Calculated properties

## Pt₂InAs (P-6m2, No. 187)
r2SCAN+rVV10 results
volume: 18.8 Å³ per atom

## LuHfPt₂SnBi (P-4m2, No. 115)
r²SCAN results
volume: 22.7 Å³ per atom

## NaPaO₃ (R-3c, No. 167)
r2SCAN+rVV10 results
volume: 14.7 Å³ per atom

## CdAlSbTe (Pmn2₁, No. 31)
r2SCAN+rVV10 results
volume: 31.6 Å³ per atom

## BiSb₃Te₆ (R-3m, No. 166)
optB86b-vdW results
volume: 33.1 Å³ per atom

## SrRu₂Rh₂B₄ (P-4, No. 81)
r²SCAN results
volume: 12.7 Å³ per atom

## SnGeSeS (Pmn2₁, No. 31)
rev-vdW-DF2 results
volume: 24.0 Å³ per atom

## Na₄Pd₂TeSe₂S (Cm, No. 8)
vdW-DF3-opt2 results
volume: 22.7 Å³ per atom

## BaCaCd₂Sn₂P₄ (R3m, No. 160)
r²SCAN results
volume: 25.2 Å³ per atom

## Re₄Os₂Ir (Cmcm, No. 63)
r2SCANh results
volume: 14.2 Å³ per atom

## Na2InRhS4 (R-3m)
r2SCANh results
volume: 19.0 Å³ per atom

## LiMg4Au3Al4O12 (C2/m)
r2SCAN+rVV10 results
volume: 9.9 Å³ per atom

## Ca₇YPd₈ (Pmm2, No. 25)
r²SCAN results
volume: 23.0 Å³ per atom

## Y₁₁Fe₁₂C₁₈ (Pmm2, No. 25)
r²SCAN results
volume: 12.8 Å³ per atom

## Cd₃BeSe₄ (P-43m, No. 215)
r2SCAN+rVV10 results
volume: 25.1 Å³ per atom

## Ag₄SbAsS₆ (Cm, No. 8)
r²SCAN results
volume: 23.2 Å³ per atom

## Nb₂RuB₂ (P4/mnc, No. 128)
HSE06 results
volume: 11.7 Å³ per atom

## Hf2(BO4)(PO4) (I-4m2)
r²SCAN results
volume: 10.0 Å³ per atom

## In2Te3 (Cm)
r2SCAN+rVV10 results
volume: 32.7 Å³ per atom
experimental value: In2Te3 (F-43m): volume 35.18 Å³/atom (diffraction)

## Cu₂BeO₂ (I4/mmm, No. 139)
r2SCAN+U results
volume: 12.9 Å³ per atom

## ReRuB₄ (P-6m2, No. 187)
r²SCAN results
volume: 8.9 Å³ per atom

## Li₂BeNb₄O₈ (R-3m, No. 166)
r²SCAN results
volume: 9.9 Å³ per atom

## Ta₂N₃ (P-4m2, No. 115)
r2SCAN+rVV10 results
volume: 10.2 Å³ per atom

## Cs2LuGaO4 (Cmc21)
r2SCANh results
volume: 21.7 Å³ per atom